Computed values

| Compound | Space group | Case | Theory | Remark | Result | experiment |
|---|---|---|---|---|---|---|
| rhombohedral Sc2Ir3Ga | R-3m | - | HSE06 | - | electronic DOS in a window of about ±0.2 eV centered on the Fermi energy 0.470 states/eV per atom | - |
| monoclinic Ba2Cu2HfSe4S | Cm | - | r2SCAN | - | theoretical band-gap energy 0.3 eV | - |
| trigonal Ta3MoAl2C2 | P3m1 | - | optB88-vdW | - | electronic DOS in a window of about ±0.2 eV centered on the Fermi energy 0.351 states/eV per atom | - |
| SrAuZn3 | I4mm | - | vdW-DF2 | - | formation energy per atom -0.5 eV per atom | - |
| chalcopyrite AgGaS2 | I-42d | -1.5% uniaxial strain along [001] | N12 | - | lowest Γ-point phonon frequency excluding acoustic modes (imaginary reported as negative) 39.78 1/cm; direction-averaged optical dielectric constant 6.327; zero-frequency electronic refractive index (directional average) 2.515 | unstrained AgGaS2 (I-42d): electronic permittivity = 5.7 (optical reflectivity); unstrained AgGaS2 (chalcopyrite, I-42d): refractive index = 2.32 |
| CdZn4SeTe4 | R3m | -1.2% biaxial strain in the (10-10) plane | HSE06 | without LO-TO splitting | maximum zone-center phonon frequency (no LO-TO splitting) 224 1/cm | - |
| orthorhombic Ag2CdSiS2Te2 | Fmm2 | - | PBEsol | - | mean atomic volume 26 Å3/atom | - |
| Zn4S3Se | P-4m2 | - | PET-OMAD-S (machine-learned potential) | - | mean atomic volume 20 Å3/atom | - |
| antifluorite Na2S | - | - | PET-OMAD-S (machine-learned potential) | - | compression modulus 28 GPa | bulk modulus = 49.4 GPa (antifluorite, isothermal, literature value used as model input) |
| tetragonal HfAu2Zn | P4/mmm | - | PBEsol | - | theoretical density 15.59 g/cm³; average nearest-neighbour interatomic distance 2.768 angstrom; lattice constant a 3.116 angstrom; c lattice constant 6.994 angstrom; average distance from the Hf site to its 14 nearest neighbors 3.053 angstrom | - |
| rhombohedral LaRhH6 | R-3m | - | PBEsol | - | mean atomic volume 9 Å3/atom | - |
| orthorhombic CaLaZn4 | Imm2 | - | HSE06 | - | theoretical band-gap energy 0.0 eV | - |